When SnGe<sub>4</sub>SSe<sub>4</sub> (space group R3m) (uniaxial [0001] strain of -3%) is calculated with r2SCAN, the lattice constant a is 3.959 Å, the lattice constant c is 52.47 Å, the density is 5.295 g/cm³, the mean distance to the nearest neighbour is 2.652 Å, the shortest distance from Se to its first shell of neighbours is 2.642 Å and the longest distance from Se to its first shell of neighbours is 3.117 Å.
We ran r2SCAN on Mg<sub>4</sub>ZnS<sub>3</sub>Se<sub>2</sub> (space group R3m) and found that its lattice constant a is 4.044 Å, its lattice constant c is 49.58 Å, its density is 2.957 g/cm³, its mean distance to the nearest neighbour is 2.442 Å, its shortest distance from S to its first shell of neighbours is 2.335 Å and its longest distance from S to its first shell of neighbours is 2.465 Å.
When Hf<sub>2</sub>ZrCrN<sub>2</sub> (space group Amm2) is calculated with r2SCAN, the lattice constant a is 3.202 Å, the lattice constant b is 7.523 Å, the lattice constant c is 7.141 Å, the density is 10.20 g/cm³, the mean distance to the nearest neighbour is 2.127 Å and the mean distance from Cr to its 3 nearest neighbours is 2.029 Å.
When Ba<sub>2</sub>ZrSnO<sub>6</sub> (space group Fm-3m) (under 1.5 GPa) is calculated with r2SCAN, the lattice constant a is 8.306 Å, the density is 6.729 g/cm³, the mean distance to the nearest neighbour is 2.241 Å, the shortest distance from Sn to its first shell of neighbours is 2.064 Å, the longest distance from Sn to its first shell of neighbours is 2.064 Å and the change in volume is -0.897 %.
We ran HSE06+D3 on Mg<sub>2</sub>Al<sub>2</sub>S<sub>2</sub>Se<sub>3</sub> (space group P-3m1) and found that its lattice constant a is 3.803 Å, its lattice constant c is 15.79 Å, its density is 3.389 g/cm³ and its mean distance to the nearest neighbour is 2.371 Å.
We ran PBEsol on Y<sub>2</sub>Ir<sub>2</sub>Cu (space group Immm) and found that its lattice constant a is 4.165 Å, its lattice constant b is 5.606 Å, its lattice constant c is 8.153 Å, its density is 10.92 g/cm³ and its mean distance to the nearest neighbour is 2.678 Å.
When Co2Ni3Ag (space group P4/mmm) (-0.75% biaxial strain in the (001) plane) is calculated with r2SCAN, the lattice constant a is 2.552 Å, the lattice constant c is 10.77 Å, the density is 9.508 g/cm³, the mean distance to the nearest neighbour is 2.449 Å, the shortest distance from Ni to its first shell of neighbours is 2.414 Å and the longest distance from Ni to its first shell of neighbours is 2.751 Å.
When wurtzite GaAs (space group P63mc) (+3% biaxial strain in the (11-20) plane) is calculated with HSE06, the lattice constant a is 4.084 Å, the lattice constant c is 6.797 Å, the density is 5.002 g/cm³, the mean distance to the nearest neighbour is 2.479 Å, the shortest distance from As to its first shell of neighbours is 2.479 Å and the longest distance from As to its first shell of neighbours is 2.530 Å. As measured, unstrained GaAs (P63mc) has a = 3.989, c = 6.564 Å (powder). As measured, unstrained GaAs (cubic, F-43m) has a density of 5.32 g/cm³ (298 K).
When BaPtF (space group R-3m) is calculated with r2SCAN, the lattice constant a is 4.381 Å, the lattice constant c is 25.03 Å, the density is 8.418 g/cm³ and the mean distance to the nearest neighbour is 2.634 Å.
We ran HSE06 on CaPb<sub>2</sub>SnTe<sub>4</sub> (space group P2/m) (uniaxial [001] strain of +2.4%) and found that its lattice constant a is 7.833 Å, its lattice constant b is 4.537 Å, its lattice constant c is 8.103 Å, its density is 6.629 g/cm³, its mean distance to the nearest neighbour is 3.213 Å and its shortest distance from Pb to its first shell of neighbours is 3.264 Å.
We ran r2SCAN on Ba2AgP (space group R-3m) and found that its lattice constant a is 4.711 Å, its lattice constant c is 24.13 Å, its density is 4.443 g/cm³ and its mean distance to the nearest neighbour is 3.294 Å.
We ran r2SCAN on MgZnO<sub>2</sub> (space group P6<sub>3</sub>mc) (under 3 GPa) and found that its lattice constant a is 3.216 Å, its lattice constant c is 10.36 Å, its density is 4.357 g/cm³, its mean distance to the nearest neighbour is 1.956 Å, its shortest distance from O to its first shell of neighbours is 1.949 Å and its longest distance from O to its first shell of neighbours is 1.971 Å.
When Sb2Se2Te (space group R-3m) is calculated with rev-vdW-DF2, the lattice constant a is 4.158 Å, the lattice constant c is 28.99 Å, the density is 6.073 g/cm³, the mean distance to the nearest neighbour is 2.905 Å, the shortest distance from Sb to its first shell of neighbours is 2.839 Å and the longest distance from Sb to its first shell of neighbours is 3.169 Å. Measurements on Sb2Se2Te (R-3m) find a = 4.12, c = 29.5 Å (hexagonal, single crystal, approximate, end of single-phase solid solution range).
We ran r2SCAN on RbSc<sub>2</sub>Cl<sub>7</sub> (space group Cmmm) (biaxial ε<sub>∥</sub> = +3%, (001) plane) and found that its lattice constant a is 8.316 Å, its lattice constant b is 13.52 Å, its lattice constant c is 4.949 Å, its density is 2.528 g/cm³, its mean distance to the nearest neighbour is 2.671 Å and its shortest distance from Rb to its first shell of neighbours is 3.527 Å.
We ran r2SCAN on SrMgZn<sub>2</sub>Ge<sub>2</sub> (space group P-3m1) and found that its lattice constant a is 4.269 Å, its lattice constant c is 7.906 Å, its density is 5.163 g/cm³ and its mean distance to the nearest neighbour is 2.681 Å.
We ran r2SCAN on ZnGeN<sub>2</sub> (space group R-3m) (biaxial ε<sub>∥</sub> = +2%, (10-10) plane) and found that its lattice constant a is 2.950 Å, its lattice constant c is 15.37 Å, its density is 7.037 g/cm³, its mean distance to the nearest neighbour is 2.060 Å, its shortest distance from Ge to its first shell of neighbours is 2.018 Å and its longest distance from Ge to its first shell of neighbours is 2.056 Å.
We ran r²SCAN+rVV10 on β-PbO (biaxial ε<sub>∥</sub> = +0.5%, (100) plane) and found that its lattice constant a is 5.915 Å, its lattice constant b is 5.536 Å, its lattice constant c is 4.730 Å, its density is 9.571 g/cm³, its mean distance to the nearest neighbour is 2.225 Å and its shortest distance from O to its first shell of neighbours is 2.225 Å. In experiments on PbO (Pbcm), a = 5.876 Å (diffraction, on the paper's own axes). In experiments on unstrained PbO (β, orthorhombic (massicot), Pbcm), the density is 9.6 g/cm³.
We ran r²SCAN+D3(BJ) on β-GaSe (space group P6<sub>3</sub>/mmc) (under 1 GPa) and found that its lattice constant a is 3.732 Å, its lattice constant c is 15.79 Å, its density is 5.186 g/cm³, its mean distance to the nearest neighbour is 2.433 Å, its shortest distance from Ga to its first shell of neighbours is 2.419 Å and its longest distance from Ga to its first shell of neighbours is 2.447 Å. Experiment gives GaSe (hexagonal, P63/mmc) at ambient pressure a = 3.755, c = 15.94 Å and a density of 5.03 g/cm³.
We ran PBEsol on BaAl<sub>2</sub>Sn<sub>2</sub> (space group I4/mmm) and found that its lattice constant a is 4.594 Å, its lattice constant c is 12.72 Å, its density is 5.301 g/cm³ and its mean distance to the nearest neighbour is 2.956 Å.
When ZnO (space group P3m1) (biaxial ε<sub>∥</sub> = -1.2%, (0001) plane) is calculated with HSE06, the lattice constant a is 3.199 Å, the lattice constant c is 13.28 Å, the density is 5.742 g/cm³, the mean distance to the nearest neighbour is 1.969 Å, the shortest distance from Zn to its first shell of neighbours is 1.968 Å and the longest distance from Zn to its first shell of neighbours is 1.976 Å. As measured, unstrained ZnO (hexagonal, P63mc) has a density of 5.66 g/cm³.
We ran HSE06 on AlB2N3 (space group P-4m2) (+1% biaxial strain in the (001) plane) and found that its lattice constant a is 2.726 Å, its lattice constant c is 11.78 Å, its density is 3.439 g/cm³, its mean distance to the nearest neighbour is 1.665 Å, its shortest distance from Al to its first shell of neighbours is 1.814 Å and its longest distance from Al to its first shell of neighbours is 1.823 Å.
When stannite-type CuZn<sub>2</sub>InS<sub>4</sub> is calculated with HSE06, the lattice constant a is 5.485 Å, the lattice constant c is 11.02 Å, the density is 4.379 g/cm³, the mean distance to the nearest neighbour is 2.358 Å, the shortest distance from In to its first shell of neighbours is 2.468 Å and the longest distance from In to its first shell of neighbours is 2.468 Å.
We ran r2SCAN on Ga<sub>2</sub>AsSb (space group P-4m2) (biaxial ε<sub>∥</sub> = +1.5%, (001) plane) and found that its lattice constant a is 4.242 Å, its lattice constant c is 11.62 Å, its density is 5.337 g/cm³, its mean distance to the nearest neighbour is 2.557 Å, its shortest distance from Ga to its first shell of neighbours is 2.511 Å and its longest distance from Ga to its first shell of neighbours is 2.632 Å.
We ran r2SCAN on CdZn4S3Se2 (space group R3m) and found that its lattice constant a is 3.933 Å, its lattice constant c is 48.98 Å, its density is 4.768 g/cm³ and its mean distance to the nearest neighbour is 2.388 Å.
When chalcostibite CuSbS<sub>2</sub> is calculated with r2SCAN, the lattice constant a is 6.083 Å, the lattice constant b is 3.792 Å, the lattice constant c is 14.56 Å, the density is 4.933 g/cm³, the mean distance to the nearest neighbour is 2.328 Å and the shortest distance from Cu to its first shell of neighbours is 2.282 Å. As measured, CuSbS2 (Pnma) has a = 6.016, b = 3.797, c = 14.499 Å (powder XRD, on the paper's own axes) and a density of 4.95 g/cm³ (chalcostibite).
When VIrGa (space group P-62m) is calculated with r2SCAN, the lattice constant a is 7.204 Å, the lattice constant c is 2.796 Å, the density is 12.40 g/cm³ and the mean distance to the nearest neighbour is 2.572 Å.
When SrCaBi<sub>4</sub>O<sub>8</sub> (space group Cm) (biaxial ε<sub>∥</sub> = +1.2%, (100) plane) is calculated with r²SCAN+D3(BJ), the lattice constant a is 19.04 Å, the lattice constant b is 4.336 Å, the lattice constant c is 6.032 Å, the density is 7.308 g/cm³, the mean distance to the nearest neighbour is 2.109 Å and the shortest distance from O to its first shell of neighbours is 2.005 Å.
We ran r2SCAN on Li2HgI4 (space group I-42m) (at 0.5 GPa) and found that its lattice constant a is 6.354 Å, its lattice constant c is 12.43 Å, its density is 4.777 g/cm³, its mean distance to the nearest neighbour is 2.754 Å and its mean distance from the I site to its 3 nearest neighbours is 2.771 Å.
When Mg<sub>2</sub>Rh<sub>3</sub>In (space group Cmmm) (uniaxial [100] strain of -2.25%) is calculated with r2SCAN, the lattice constant a is 4.317 Å, the lattice constant b is 13.29 Å, the lattice constant c is 3.178 Å, the density is 8.601 g/cm³, the mean distance to the nearest neighbour is 2.681 Å and the shortest distance from Rh to its first shell of neighbours is 2.681 Å.
When VGaF6 (space group R-3) (+0.75% biaxial strain in the (0001) plane) is calculated with HSE06, the lattice constant a is 5.216 Å, the lattice constant c is 13.19 Å, the density is 3.761 g/cm³, the mean distance to the nearest neighbour is 1.898 Å, the shortest distance from F to its first shell of neighbours is 1.892 Å and the longest distance from F to its first shell of neighbours is 1.939 Å.
When InGa3P3Sb (space group R3m) is calculated with r2SCAN, the lattice constant a is 4.055 Å, the lattice constant c is 39.91 Å, the density is 4.721 g/cm³ and the mean distance to the nearest neighbour is 2.424 Å.
We ran r2SCAN on Re<sub>2</sub>NiSn<sub>3</sub> (space group Cmmm) and found that its lattice constant a is 5.306 Å, its lattice constant b is 9.653 Å, its lattice constant c is 4.531 Å, its density is 11.27 g/cm³, its mean distance to the nearest neighbour is 2.676 Å and its mean distance from Ni to its 10 nearest neighbours is 2.721 Å.